Computed values

[DFT (PBEsol)] CaCe3Se4 (space group Cmmm, No. 65): average volume per atom = 25.1 Å³ per atom
[DFT (PBEsol)] MgAgHf2Zr2Pd2 (space group P4mm, No. 99), (1+1) SL: average volume per atom = 18.9 Å³ per atom
[DFT (LDA)] InN (space group P42/mnm): average volume per atom = 15.7 Å³ per atom [measured: InN (P63mc): volume = 15.39 Å³/atom (diffraction)]
[vdW-DF3-opt2] Ti2ON (space group P-62m), 2 + 2 superlattice: average volume per atom = 10.4 Å³ per atom
[DFT (r2SCAN)] InBAl4P2Sb4 (space group Pmm2, No. 25), (2+2) SL: average volume per atom = 25.2 Å³ per atom
[optPBE-vdW] Mo2FeCoIr4 (space group Pmmm, No. 47), (2+2) SL: average volume per atom = 13.9 Å³ per atom
[SevenNet-0 (machine-learned potential)] Y8ON (space group C2, No. 5), (1+1) SL: average volume per atom = 30.6 Å³ per atom
[rSCAN] HfPd (space group P4/nmm, No. 129): average volume per atom = 18.0 Å³ per atom
[DFT (PBEsol)] LiPdCu6 (space group P4/mmm), 1 + 1 superlattice: average volume per atom = 11.8 Å³ per atom
[DFT (LDA)] ordered Cr4In0.5Ga0.5 (space group P4/m, No. 83), (1+1) SL (remark: not the ground state; doubtful): average volume per atom = 11.9 Å³ per atom
[DFT (r2SCAN)] Cs2BiSbS4 (space group R3m, No. 160), (2+2) SL: average volume per atom = 30.1 Å³ per atom
[SOGGA] CsNiCl3-type CsCdBr3: average volume per atom = 33.4 Å³ per atom [measured: CsCdBr3 (P63mc): volume = 34.87 Å³/atom (293 K, diffraction)]
[DFT (PBEsol)] Sr4RhAu (space group P4/mmm), 1 + 1 superlattice: average volume per atom = 33.3 Å³ per atom
[DFT (r2SCAN)] LiNaNb2Se6 (space group Amm2): average volume per atom = 34.4 Å³ per atom
[PET-MAD-S 1.6 (machine-learned potential)] TaTi (space group P-6m2), 1 + 1 superlattice: average volume per atom = 17.9 Å³ per atom
[DFT (r2SCAN)] YbPdPtPb (space group P4/mmm, No. 123), (1+1) SL (remark: doubtful: two programs disagree under PBEsol): average volume per atom = 19.6 Å³ per atom